Computed values

formula	space group	case	method	remark	result	experiment
Co2NiPd	P21/m	-	HSE06	-	density of states N(E) averaged over approximately EF ± 0.2 eV 0.293 states/eV per atom; spin polarization near the Fermi level -34.67 %; maximum site-projected spin moment 2.212 μB	-
ZrSnSe2Te2	P-3m1	biaxially strained by -1.5% in the (0001) plane	rev-vdW-DF2	-	V/N 28.2 Å³ per atom	-
In2B2Al3P7	R3m	-	PET-OMat-S+D3(BJ) (machine-learned potential)	-	elastic modulus C44 39.58 GPa; Poisson's ratio (Voigt–Reuss–Hill average) 0.296; theoretical Vickers hardness (Hv, empirical model) 6.501 GPa; polycrystalline longitudinal sound velocity 6.595 km s⁻¹; transverse elastic wave velocity in the polycrystal 3.550 km s⁻¹; ΘD (elastic) 441.7 K	-
ZrSn3Te8	Cm	-	HSE06+D3(BJ)	-	calculated bandgap 0.00 eV	-
Cd2HgSe2Te	P3m1	-	WC	doubtful: it includes the strain energy of another functional's geometry	enthalpy of formation -0.34 eV atom⁻¹	-
TlPtF3	Pm-3m	-	BLYP	-	density of states N(E) averaged over approximately EF ± 0.2 eV 0.297 states/eV per atom; VRH shear modulus G 11.38 GPa; VRH Young's modulus 32.29 GPa; elastic modulus C11 94.42 GPa; elastic modulus C12 51.69 GPa; elastic modulus C44 7.26 GPa	-
Sc3Mn2PtGe3	Amm2	spins ferromagnetic	r²SCAN	-	density of states N(E) averaged over approximately EF ± 0.2 eV 0.471 states/eV per atom; spin polarization near the Fermi level 4.33 %; maximum site-projected spin moment 3.722 μB	-
PtSn4S10	P-3m1	-	LDA	-	electron band mass 0.45 m_e	-
HfTi2PdNi3As4	Pm	-	PBEsol	-	ΘD (elastic) 380.2 K	-
SiO2	Cc	biaxially strained by -0.75% in the (001) plane	PBEsol	-	V/N 15.3 Å³ per atom	unstrained SiO2 (Cc): volume 14.74 Å³/atom (diffraction)
Mn2Fe3Pt2Pd	Pmm2	-	r²SCAN	not the ground state; doubtful: it relaxed to a cell whose proportions differ from the given one's by over 8%	magnetic moment per atom 2.30 μB/atom	-
CoAs2O6	P-31m	-	SevenNet-l3i5 (machine-learned potential)	-	elastic modulus C44 41.63 GPa; Poisson's ratio (Voigt–Reuss–Hill average) 0.309; polycrystalline longitudinal sound velocity 6.419 km s⁻¹; transverse elastic wave velocity in the polycrystal 3.372 km s⁻¹; ΘD (elastic) 515.6 K	-
V2MnAl	P42/mmc	-	LDA	-	density of states N(E) averaged over approximately EF ± 0.2 eV 0.636 states/eV per atom	-
CaMgZn2Al2	P-3m1	-	r²SCAN	-	density of states N(E) averaged over approximately EF ± 0.2 eV 0.336 states/eV per atom	-
Y2S2Se	C2	-	r²SCAN	-	V/N 27.3 Å³ per atom	-
chalcopyrite MgSiAs2	I-42d	+2.25% shear deformation between [100] and [001]	QSGW	-	calculated direct band gap 1.949 eV; median optical transition energy E_med 5.028 eV	unstrained MgSiAs2 (I-42d): band gap 1.83 eV
CsCu2P	I41/amd	-	HSE06	-	calculated bandgap 1.75 eV	-
Pb2Se3	R-3m	-	HSE06	-	density of states N(E) averaged over approximately EF ± 0.2 eV 0.493 states/eV per atom	-
PbGeAs2O8	C2/m	-	AM05	doubtful: it includes the strain energy of another functional's geometry	enthalpy of formation -1.25 eV atom⁻¹	-
quaternary Heusler MnRhCoSn	-	-	PBEsol	-	enthalpy of formation -0.24 eV atom⁻¹	-
Cu7Ag	P-6m2	-	SevenNet-l3i5 (machine-learned potential)	-	V/N 12.6 Å³ per atom	-
SrTi3O7	P21/m	uniaxially strained by -1% along [100]	GW (G0W0 from HSE06)	-	calculated direct band gap 5.048 eV	-
layered LiCrO2	R-3m	uniaxially strained by +1.6% along [0001]	rigid-ion Morse (force field)	not the ground state	E(ε) − E(0) 1.172 meV/atom; longitudinal stress in uniaxial tension (+) or compression (−) 2.669 GPa	-
Sc3FeGa3Ge2	P-62m	-	r²SCAN	-	V/N 16.9 Å³ per atom	-
AgCu	P4/mmm	ε = -2.25% along [110], all other strain components zero	r²SCAN	-	density of states N(E) averaged over approximately EF ± 0.2 eV 0.272 states/eV per atom; avg. Fermi velocity vF 10.54 10⁵ m/s; E(ε) − E(0) 4.233 meV/atom; longitudinal stress in uniaxial tension (+) or compression (−) -4.025 GPa	-
NaLi2AcSb2	P-3m1	-	PBEsol	doubtful	static dielectric constant κ 25.6	-
In3Ga2BP6	P3m1	-	HSE06	-	calculated bandgap 0.63 eV	-
chalcopyrite AgGaS2	I-42d	-	HSE06	doubtful: two programs disagree under PBEsol	calculated direct band gap 2.300 eV	band gap 2.75 eV (chalcopyrite)
LaNiAs2	P4/nmm	biaxially strained by -1% in the (001) plane	PBEsol+DMFT	-	largest long-lived d-shell local moment in the paramagnetic state 0.126 μB; largest instantaneous d-shell moment m_inst 1.014 μB; mass enhancement m*/m 1.263	-
SnS2	P63/mmc	-	rev-vdW-DF2	-	spectral reflectance at 589 nm 32.04 %; real part of the complex refractive index at 589 nm 3.016; optical extinction coefficient at a wavelength of 589 nm 1.274; real part of the complex refractive index at 193 nm 1.413; optical extinction coefficient at a wavelength of 193 nm 2.805	SnS2 (P-3m1): refractive index 2.16 (along c)
CH3N3O2Se	P-1	under 8 GPa pressure	rVV10	-	frequency of the lowest Γ-point optical mode (negative values denote imaginary frequencies) 57.89 cm⁻¹	-
LaCuF4	P4/mmm	-	HSE06	-	electron band mass 0.56 m_e	-